Simulation summary

formula, space group, case, method, result, experiment
Th6MgZnC2, Fm-3m, -, DFT-r2SCAN, shear modulus G 49.2 GPa; Young's modulus (Y) 123 GPa, -
K4MnO3I2, C2/m, -, r2SCAN+rVV10, site magnetic moment (max.) 2.40 μ_B; magnetization 0.00 T; energy by which FM order is favored over the best competing order -162 meV per magnetic atom, -
Fe5Co2P, I4/mmm, -, DFT-r2SCAN, E_f -0.10 eV/atom, -
orthorhombic CsAg2PS4, I222, -, r2SCAN+rVV10, magnetic moment 0.00 μB per atom, -
tetragonal Ba3Yb2O5Br, P4/mmm, -, "PET-OMat, harmonic (on a structure that the potential relaxed and DFT didn't)", "frequency of the softest zone-centre optic mode with a machine-learning interatomic potential (negative when imaginary) -98 cm-1; ML-potential frequency of the top Gamma-point phonon excluding the LO shift 642 cm-1; lowest cell-doubling zone-boundary phonon frequency (MLIP, imaginary modes shown as negative) -106 cm-1; MLIP minimum phonon frequency ω_min (negative if imaginary, otherwise 0) -106 cm-1; upper limit of the phonon spectrum predicted by an ML potential 668 cm-1", -
double perovskite LiBa2OsO6, -, -, DFT-r2SCAN, volume 13.3 Å^3/atom, volume = 13.31 Å³/atom (diffraction)
BiSF, R3m, -, HSE06+D3, E_f -1.25 eV/atom, -
tetragonal LiMoF5, P4/n, -, DFT-r2SCAN, magnetic moment 0.00 μB per atom, -
trigonal Bi2Hf2S7, P-3m1, start: r²SCAN, GW (G0W0@r2SCAN), calculated energy gap 1.61 eV, -
SmCu2Ge2, I4/mmm, -, DFT-PBE, incompressibility 99 GPa, -
orthorhombic MoReRuB, Amm2, -, DFT-r2SCAN, volume 12.3 Å^3/atom, -
U4ZrTi, Pmmm, -, DFT-r2SCAN, magnetic moment 0.00 μB per atom, -
orthorhombic potassium silanide, Pnma, -, r2SCAN+rVV10, ρ 1.52 g/cm3; energy relative to competing phases 47 meV atom⁻¹; cohesive energy E_c 2.75 eV/atom, -
Ra2BaI6, P-3m1, -, r2SCAN+rVV10, volume 48.7 Å^3/atom, -
tetragonal vanadium oxytrifluoride, P4_2nm, -, r2SCAN+D4, volume 12.7 Å^3/atom, "VOF3 (P21/c): volume = 13.02 Å³/atom (183 K, diffraction)"
monoclinic CuMnF4, P2/c, -, r2SCAN+U, volume 13.4 Å^3/atom, -